{"formula": "NaSr2LaSe4", "sg": "No. 10", "xc": "HSE", "calculated VBM–CBM gap [eV]": 2.28}
{"formula": "Mo2IrZn", "sg": "No. 123", "xc": "HSE", "calculated VBM–CBM gap [eV]": 0.00}
{"formula": "Zn2Ga3AlO8", "sg": "No. 166", "xc": "r²SCAN", "calculated VBM–CBM gap [eV]": 3.56}
{"formula": "Zr2CO", "sg": "No. 166", "case": "-1% uniaxial strain along [0001]", "xc": "HSE", "calculated VBM–CBM gap [eV]": 0.00}
{"formula": "ZrHfS3Se", "sg": "No. 156", "xc": "DD-r2SCANH", "calculated VBM–CBM gap [eV]": 1.46}
{"formula": "KAlS2", "sg": "No. 122", "case": "on the lattice of KAlSe2", "xc": "DSH", "calculated VBM–CBM gap [eV]": 5.23}
{"formula": "RbMg4PAs2", "sg": "No. 123", "case": "on the lattice of CsMg4PAs2", "xc": "HSE", "calculated VBM–CBM gap [eV]": 1.97}
{"formula": "TaRh2", "sg": "No. 65", "case": "-1.6% biaxial strain in the (001) plane", "xc": "GGA-PBEsol", "calculated VBM–CBM gap [eV]": 0.00}
{"formula": "ScNiAl2", "sg": "No. 123", "xc": "GGA-PBEsol", "calculated VBM–CBM gap [eV]": 0.00}
{"formula": "Zr2InC", "sg": "No. 8", "xc": "r²SCAN", "calculated VBM–CBM gap [eV]": 0.00}
{"formula": "HRhS2", "sg": "Pmn21", "case": "+2% biaxial strain in the (010) plane, other dimensions held", "xc": "vdW-DF-cx", "calculated VBM–CBM gap [eV]": 0.35}
{"formula": "MgCd2C3N6", "sg": "No. 12", "xc": "MGGAC", "calculated VBM–CBM gap [eV]": 3.20}
{"formula": "FrGaO2", "sg": "No. 122", "case": "-1.2% biaxial strain in the (001) plane", "xc": "r2SCAN+D3(BJ)-ATM", "calculated VBM–CBM gap [eV]": 3.66}
{"formula": "SnGeS3", "sg": "R-3", "observed": "SnGeS3 (P21/c): band gap = 2.23 eV", "xc": "GW (G0W0 from r2SCAN)", "calculated VBM–CBM gap [eV]": 0.83}
{"formula": "BaAl2S2Se2", "sg": "No. 66", "xc": "AK13", "calculated VBM–CBM gap [eV]": 4.72}
{"formula": "Mo3RhAl4", "sg": "No. 65", "xc": "HSE", "calculated VBM–CBM gap [eV]": 0.00}
{"formula": "ScInGa2N4", "sg": "No. 166", "case": "+2.4% biaxial strain in the (0001) plane, other dimensions held", "xc": "HSE", "remark": "doubtful: the step to a band edge, which was taken from another method's bands, may not hold here", "calculated VBM–CBM gap [eV]": 2.40}
{"formula": "Fe2CoNi3", "sg": "No. 10", "xc": "DFT-LDA", "calculated VBM–CBM gap [eV]": 0.00}
{"formula": "CaSn2Te3", "sg": "No. 71", "xc": "HSE", "calculated VBM–CBM gap [eV]": 0.82}
{"formula": "BaMgCu2", "sg": "No. 166", "xc": "GGA-PBEsol", "calculated VBM–CBM gap [eV]": 0.00}
{"formula": "SrTe", "sg": "No. 194", "case": "at 1.5 GPa", "observed": "SrTe (Fm-3m) at ambient pressure: smallest direct gap = 3.6 eV (optical spectroscopy)", "xc": "DFT-LDA", "calculated VBM–CBM gap [eV]": 1.52}
{"formula": "YZrNi4Ga2", "sg": "No. 187", "xc": "r2SCAN+rVV10", "calculated VBM–CBM gap [eV]": 0.00}
{"formula": "ZrSe2", "sg": "No. 166", "case": "at 1 GPa", "observed": "ZrSe2 (P-3m1) at ambient pressure: optical gap = 1.2 eV (nominal composition, actually Se-deficient, optical measurements)", "xc": "r2SCAN0", "calculated VBM–CBM gap [eV]": 1.68}
{"formula": "CaGeTe2", "sg": "No. 166", "xc": "rSCAN", "calculated VBM–CBM gap [eV]": 1.80}